Calculations on berlinite (aluminum orthophosphate) (P3121) with r²SCAN yield a crystal density of 2.61 g/cm3, a formation energy with respect to competing phases of -81 meV atom⁻¹ and a cohesive energy per atom of 5.92 eV atom⁻¹. Measurements on AlPO4 (P3121) find a density of 2.566 g/cm³ (trigonal, 293 K).
With r²SCAN, we obtain for yttrium zirconate (P-1) a cell volume per atom of 13.1 Å³/atom.
Calculations on gallium(III) arsenate (Pnc2) with r²SCAN+rVV10 yield a net spin moment of 0.00 μB per atom.
Calculations on Ti3MnZn2C (Fd-3m) with r²SCAN yield an incompressibility of 134 GPa.
With r²SCAN, we obtain for GdRuO3 perovskite (remark: the magnetic order is undecided) a net spin moment of 0.00 μB per atom.
Calculations on YRu2O5 (Pnma) with r²SCAN yield a calculated electronic band gap of 0.00 eV.
With r²SCAN+rVV10, we obtain for CdI2-type silicon(IV) sulfide (spin-unpolarized) a calculated minimum direct energy gap of 2.31 eV.
With r²SCAN+rVV10, we obtain for CdIn2GeAs4 (P-42m) a crystal density of 5.58 g/cm3, a formation energy with respect to competing phases of 41 meV atom⁻¹, a cohesive energy per atom of 3.07 eV atom⁻¹ and a density of states at the Fermi energy of 0.04 per eV per atom.
Calculations on cotunnite-type titanium(IV) oxide with r²SCAN yield an incompressibility of 170 GPa. Experimentally, TiO2 (rutile, P42/mnm) has a bulk modulus of 215.5 GPa (adiabatic, ultrasonic).
Calculations on B3AsO6 (R3) with the RPA on formation and cohesion (on r²SCAN's orbitals) yield a cohesive energy E_coh from ACFDT-RPA of 5.70 eV atom⁻¹.
Calculations on VO (Pmmn) (start: r²SCAN) with spin-polarised G0W0@r²SCAN (with PBEsol+U's spin-orbit coupling added) yield a fundamental gap from one-shot GW on top of r2SCAN with SOC included of 2.34 eV, a CBM spin splitting (G0W0+SOC, r²SCAN starting point) of 0.00 eV and an energy of the lowest unoccupied d level above the conduction band minimum (G0W0 on r2SCAN, with SOC) of 0.12 eV.
With r²SCAN, we obtain for Fe3Ru3Ag (C2/m) (remark: the magnetic order is undecided) a net spin moment of 1.18 μB per atom.
Calculations on Cs6Ba2CaI12 (R-3) with r²SCAN yield a formation energy with respect to competing phases of 21 meV atom⁻¹.
With r²SCAN, we obtain for ordered Ba0.75Ca0.25O (Amm2) a cell volume per atom of 20.1 Å³/atom.
With r²SCAN, we obtain for kagome iron monogermanide an incompressibility of 116 GPa. In experiments on FeGe (P6/mmm), the bulk modulus is 135 GPa (hexagonal kagome parent cell, single crystal, high-pressure single-crystal XRD).
With r²SCAN, we obtain for ZnPd2SiO5 (I-42d) a net spin moment of 0.00 μB per atom.
Calculations on ordered CuSe0.2S0.8 (C2/m) with r²SCAN+rVV10 yield a crystal density of 5.10 g/cm3, a formation energy with respect to competing phases of 6 meV atom⁻¹, a cohesive energy per atom of 3.83 eV atom⁻¹ and a density of states at the Fermi energy of 0.41 per eV per atom.
Calculations on MgMnGe2O6 (P-3m1) with r²SCAN+U (remark: the magnetic order is undecided) yield a maximum atomic magnetic moment μ_max of 4.29 Bohr magnetons, a μ_0M_s of 0.00 T and an energy of the lowest non-ferromagnetic order relative to the ferromagnetic state of -1 meV per magnetic atom.
Calculations on CuCoIn2Se5 (P1) with r²SCAN+rVV10 yield a crystal density of 5.98 g/cm3, a formation energy with respect to competing phases of 47 meV atom⁻¹, a cohesive energy per atom of 3.59 eV atom⁻¹ and a density of states at the Fermi energy of 0.19 per eV per atom.
Calculations on WSe5 (P1) with r²SCAN+rVV10 yield a net spin moment of 0.00 μB per atom.
With r²SCAN, we obtain for CaZr5C3 (P-1) a cell volume per atom of 19.8 Å³/atom.
With r²SCAN+rVV10, we obtain for CuZn2GaTe4 (I-42m) a ΔHf of -0.42 eV atom⁻¹.
With PET-OMat, harmonic, on a structure that the potential relaxed and DFT didn't, we obtain for Sr3Tm2Si5 (P21/m) a lowest Γ-point optical phonon frequency from a machine-learned potential (negative if imaginary) of -10 cm-1, a highest zone-centre mode wavenumber from an ML force field neglecting LO/TO splitting of 387 cm-1, a lowest phonon frequency at cell-doubling wavevectors from a machine-learning potential (negative if imaginary) of -10 cm-1 and a maximum phonon frequency (machine-learning potential) of 387 cm-1.
Calculations on CuHgPCl (I41/amd) with r²SCAN+rVV10 yield a crystal density of 5.11 g/cm3, a formation energy with respect to competing phases of 161 meV atom⁻¹ and a cohesive energy per atom of 2.71 eV atom⁻¹.
With r²SCAN+rVV10, we obtain for Al2HfSe5 (P63mc) a ΔHf of -1.19 eV atom⁻¹.
Calculations on Mo2FeRu2Si (P-6m2) with r²SCAN yield an incompressibility of 233 GPa.
With r²SCAN, we obtain for FeCoAl2 (P4/mmm) a ΔHf of -0.38 eV atom⁻¹.
With PBEsol+DMFT at 600 K with a fixed double counting, we obtain for Ni3Pd4Cu (P4mm) (double counting: fixed, bands: pbesol, kelvin: 600) a magnetic-ion character at the poorer band edge in DMFT, set to 0 if gapless or if a wide band determines the gap of 0.00 %.
With the RPA on formation and cohesion (on r²SCAN's orbitals), we obtain for YHfPt6 (R-3m) a formation energy from exact exchange plus RPA correlation (EXX+RPA) of -1.08 eV atom⁻¹ and a cohesive energy E_coh from ACFDT-RPA of 6.59 eV atom⁻¹.
Calculations on AuAlWO6 (C2/m) with r²SCAN yield a ΔHf of -1.98 eV atom⁻¹.
With r²SCAN+rVV10, we obtain for Sn2SiO4 (P2) a net spin moment of 0.00 μB per atom.
With r²SCAN, we obtain for RhOCl (F-43m) a cell volume per atom of 17.2 Å³/atom.